First-principles data

At the SCAN+rVV10 level, hexagonal La2AgCd3 (P-6m2, no. 187) shows a volume of 25.5 Å³ per atom.
According to DFT-r2SCAN, PdAg3Zn4 (P4/mmm) has a volume of 15.1 Å³ per atom.
According to r²SCAN+SOC, hexagonal CdLaSn (P6_3/mmc, no. 194) has a volume of 28.0 Å³ per atom.
At the r²SCAN+SOC level, tetragonal Y6Pd2LiAg3 (I4mm, no. 107) shows a volume of 23.1 Å³ per atom.
At the SevenNet-l3i5 (machine-learned potential) level, cubic Fe3Ge (Pm-3m, no. 221) ((001)-plane biaxial strain: -0.8%) shows a volume of 12.2 Å³ per atom. Measurements on unstrained Fe3Ge (P63/mmc) find a volume of 12.21 Å³/atom (diffraction).
According to LAK, cubic Mg3NSb (Pm-3m, no. 221) ((001)-plane biaxial strain: +0.8%) has a volume of 16.6 Å³ per atom.
At the DFT (LDA) level, tetragonal Ba2Y2LiAg3 (I4mm, no. 107) (-1% strain applied along the [001] axis) shows a volume of 26.0 Å³ per atom.
At the r²SCAN-L level, Cu2Ga3 (P-3m1) shows a volume of 15.3 Å³ per atom.